First-principles data

* ilmenite-type MgGeO3: r²SCAN+rVV10 V/N 9.6 Å^3/atom [measured: volume 9.67 Å³/atom (diffraction)]
* Ga2SiS (P-4m2): HSE06 V/N 21.8 Å^3/atom
* Rb2Sr(SeO3)2 (R-3m): r²SCAN+rVV10 V/N 18.4 Å^3/atom
* Cu2HgGeS4 (Pc): HSE06 V/N 20.3 Å^3/atom [measured: Cu2HgGeS4 (I-42m): volume 19.84 Å³/atom (diffraction)]
* Ti2Mn3Ge (P63/mmc): r²SCAN V/N 14.2 Å^3/atom
* PtSbTe (P213): r²SCAN+rVV10 V/N 23.7 Å^3/atom
* ZnGeAsP (Cc): r²SCAN V/N 21.2 Å^3/atom
* Ti5RuNb18O36 (P1): r²SCAN+U V/N 13.1 Å^3/atom
* Li2Mg2Ag5 (I4/mmm): r²SCAN V/N 16.9 Å^3/atom
* InS (P63/mmc): HSE06+D3 V/N 25.4 Å^3/atom [measured: InS (Pnnm): volume 23.29 Å³/atom (diffraction)]
* NdMgCu4 (F-43m): r²SCAN V/N 16.0 Å^3/atom
* InSb3Se6 (R3m): HSE06+D3 V/N 25.2 Å^3/atom
* CuIn3P2Te2 (P-4m2): HSE06+D3 V/N 26.8 Å^3/atom
* Fe7Ni (Im-3m): r²SCAN V/N 11.6 Å^3/atom
* Cu3MgFe2O8 (R-3m): r²SCAN+U V/N 10.2 Å^3/atom
* WSi15N32 (R-3): r²SCAN V/N 7.5 Å^3/atom